DFT results

According to DFT-r2SCAN, B3 magnesium telluride has a G_Hill of 13.77 GPa, a Young's modulus (Voigt–Reuss–Hill average) of 36.86 GPa, a stiffness matrix element C11 of 48.92 GPa, a stiffness matrix element C12 of 32.40 GPa, a stiffness matrix element C44 of 19.40 GPa and a largest normal-mode wavenumber at the simulation cell's Brillouin-zone center of 284.7 1/cm.
Measurements on unstrained LaH2 (Fm-3m) find a resistivity of 30 μΩ cm (295 K). According to DFT-PBEsol, fluorite-type LaH2 in Fm-3m (+3% biaxial strain in the (110) plane) has an intrinsic resistivity at 300 K of 17.8 micro-ohm cm.